[r2SCANh] Cu2SiSe3 in Cc (remark: without LO-TO splitting): highest Γ-point phonon frequency = 445 1/cm
[r2SCANh] Ca5Ge3O11 in P-1 (remark: without LO-TO splitting): highest Γ-point phonon frequency = 837 1/cm
[r2SCANh] BeHgSi2P4 in I-4 (remark: without LO-TO splitting): highest Γ-point phonon frequency = 531 1/cm
[r2SCANh] bismuth tantalate (BiTaO4) in Pnna (remark: without LO-TO splitting): highest Γ-point phonon frequency = 918 1/cm
[HSE] pyrochlore lutetium titanate (remark: without LO-TO splitting): highest Γ-point phonon frequency = 815 1/cm
[GGA-PBEsol] beta-NaFeO2-type magnesium silicon nitride (remark: without LO-TO splitting): highest Γ-point phonon frequency = 946 1/cm; vs experiment: highest zone-centre phonon = 1026 cm⁻¹ (wurtzite-derived orthorhombic, powder, Raman)
[r2SCANh] Ga2TeS2 in I41md (remark: without LO-TO splitting): highest Γ-point phonon frequency = 391 1/cm
[r²SCAN] Li2CaSiS4 in I-42m (remark: without LO-TO splitting): highest Γ-point phonon frequency = 525 1/cm
[r²SCAN] cubic boron nitride (remark: without LO-TO splitting): highest Γ-point phonon frequency = 1041 1/cm; vs experiment: highest zone-centre phonon = 1055 cm⁻¹ (zinc blende, UV Raman)
[r²SCAN] cesium tetrafluoroarsenate(III) (CsAsF4) in P21 (remark: without LO-TO splitting): highest Γ-point phonon frequency = 650 1/cm
[r²SCAN] Ba3Lu4O9 in R3 (remark: without LO-TO splitting): highest Γ-point phonon frequency = 672 1/cm
[r2SCAN+U] Y2MoO6 in C2/c (remark: without LO-TO splitting): highest Γ-point phonon frequency = 874 1/cm
[r2SCANh] RbNb3O6(TeO3)2 in Pbcm (remark: without LO-TO splitting): highest Γ-point phonon frequency = 921 1/cm
[HSE] pyrochlore indium germanate (remark: without LO-TO splitting): highest Γ-point phonon frequency = 829 1/cm
[r2SCANh] Ba2HfO4 in I4/mmm (remark: without LO-TO splitting): highest Γ-point phonon frequency = 552 1/cm
[r2SCAN+rVV10] Mg5Te4S in I-4m2 (remark: without LO-TO splitting): highest Γ-point phonon frequency = 318 1/cm